Calculated properties

r²SCAN+rVV10 run on cubic Rb₂TlInBr₆ (Fm3̄m) finished: volume = 37.6 Å³ per atom
rev-vdW-DF2 run on vacancy-ordered double perovskite rubidium hexabromostannate (Fm3̄m) finished: volume = 33.5 Å³ per atom
r²SCAN run on tetragonal YFe₄Pd₂ (P4₂/mnm) finished: volume = 15.9 Å³ per atom
PBE run on monoclinic Ti₂WOs₃Si₃ (Cm) finished: volume = 14.3 Å³ per atom
r²SCAN run on La3AlCl3 (Pm-3m), no spin finished: volume = 31.1 Å³ per atom
r²SCAN+D4 run on triclinic niobium pentaiodide (P1̄) finished: volume = 39.8 Å³ per atom [experimental value: volume 37.95 Å³/atom (diffraction)]
r²SCAN run on monoclinic CsLiCd₃Te₄ (Cm) finished: volume = 34.7 Å³ per atom
r²SCAN run on monoclinic GdYZr₃N₅ (Cm) finished: volume = 13.0 Å³ per atom
r²SCAN run on orthorhombic LiV₂O₄ (Pmc2₁) finished: volume = 9.7 Å³ per atom [experimental value: LiV2O4 (Fd-3m): volume 10.00 Å³/atom (295 K, diffraction)]
r²SCAN run on LiSr2Rh (Fm-3m) finished: volume = 26.9 Å³ per atom
PBE run on cubic CrMnPt₆ (Fm3̄m) finished: volume = 15.1 Å³ per atom
r²SCAN run on orthorhombic lithium titanyl arsenate (Aem2) finished: volume = 11.8 Å³ per atom
r²SCAN run on SrTi2O4 (Cmcm) finished: volume = 11.4 Å³ per atom
r²SCAN run on tetragonal LiMn₂HS₂ (I4̄m2) finished: volume = 16.3 Å³ per atom
r²SCAN run on SrBr2 (P21/m) finished: volume = 34.8 Å³ per atom [experimental value: SrBr2 (P4/n): volume 32.22 Å³/atom (diffraction)]
PBE run on monoclinic NbSe₂Cl₂ (C2/m) finished: volume = 29.4 Å³ per atom [experimental value: NbSe2Cl2 (P-1): volume 23.68 Å³/atom (diffraction)]